Calculated properties

| compound | space group | system | method | remark | result | measured |
|---|---|---|---|---|---|---|
| Ru3Nb | I4/mmm | - | r2SCAN+SOC | - | cell volume per atom 14.6 A^3/atom | - |
| AlCuZr | P-6m2 | - | rev-vdW-DF2 | - | D(E) averaged from about 0.4 eV below to about 0.4 eV above EF 0.684 states/eV per atom | - |
| GaInMo2O8 | Imm2 | - | HSE12 | - | magnetic moment 0.17 μB/atom | - |
| Sc2N | I41/amd | - | HSE | doubtful: it includes the strain energy of another functional's geometry | formation enthalpy -1.35 eV/atom | - |
| CrB-type YGe | - | uniaxial strain ∥ [100]: -2.4% | optB88-vdW | - | D(E) averaged from about 0.2 eV below to about 0.2 eV above EF 0.562 states/eV per atom; average Fermi velocity 4.244 10⁵ m/s; uniaxial tensile stress (negative in compression) -2.388 GPa | - |
| Al5CuAg4 | P4/mmm | - | GGA-PBEsol | - | lowest zone-center optical phonon frequency (negative if imaginary) 12.55 cm⁻¹ | - |
| Al4Ru5Ta | P4/mmm | - | MS0 | - | D(E) averaged from about 0.2 eV below to about 0.2 eV above EF 0.559 states/eV per atom | - |
| ordered MgS0.8Te0.2 | I-4m2 | ε_biax = +1.5% in the (001) plane | r²SCAN | - | lowest zone-center optical phonon frequency (negative if imaginary) 56.51 cm⁻¹ | - |
| Ga3Cu2Ta | P4/mmm | - | M06-SX | - | D(E) averaged from about 0.2 eV below to about 0.2 eV above EF 0.223 states/eV per atom | - |
| V6AlSn | Pm-3 | - | r2SCAN+rVV10 | doubtful: it includes the strain energy of another functional's geometry | formation enthalpy -0.13 eV/atom | - |
| Au3La3SbP2H3 | R3 | - | PET-OMAD-S (machine-learned potential) | - | elastic stiffness constant C44 44.35 GPa; Poisson's ratio (Hill) 0.290; longitudinal sound velocity vl (polycrystalline) 3.844 km s⁻¹; speed of sound (shear waves, polycrystal) 2.090 km s⁻¹; elastic Debye temperature θD 263.4 K | - |
| BaSbO3 | R-3 | -1.5% biaxial strain in the (11-20) plane | SevenNet-0 (machine-learned potential) | without LO-TO splitting | maximum zone-center phonon frequency (no LO-TO splitting) 447 cm⁻¹ | unstrained BaSbO3 (breathing-distorted cubic perovskite, Fm-3m): highest zone-centre phonon = 672 cm⁻¹ (powder, Raman scattering) |